- AlBP2 (space group P3m1), (11-20) surface, 13.9 Å film: PBEsol calculated band gap 0.38 eV
- Ta2O5 (010) surface (space group Cmmm, orthorhombic), slab thickness = 13.1 Å: PBEsol calculated band gap 0.86 eV [measured: bulk Ta2O5 (phase not stated): band gap = 3.9 eV]
- Ti2PtZn (110) surface (space group P4mm, tetragonal), slab thickness = 6.8 Å: PBE calculated band gap 0.00 eV
- SnGeSi (space group C2/m), (100) surface, 12.4 Å film, hydrogen-capped: HSE06 calculated band gap 1.11 eV
- ordered MoSe1.5Te0.5 (space group Pmc21, orthorhombic), two-dimensional structure, 2-layer: PBE calculated band gap 0.92 eV [measured: MoSe1.5Te0.5 (alloy, P63/mmc): optical gap = 1.42 eV (1 layer, photoluminescence peak)]
- Zr2TiWSi8 (space group C222): PBE calculated band gap 0.00 eV
- zinc blende GaN (110) surface, slab thickness = 6.4 Å: HSE06@PBE calculated band gap 2.82 eV [measured: bulk GaN (zincblende, F-43m): band gap = 3.3 eV (0 K)]
- PbSnO2 (space group R3m), (11-20) surface, 3.8 Å film: LDA calculated band gap 2.11 eV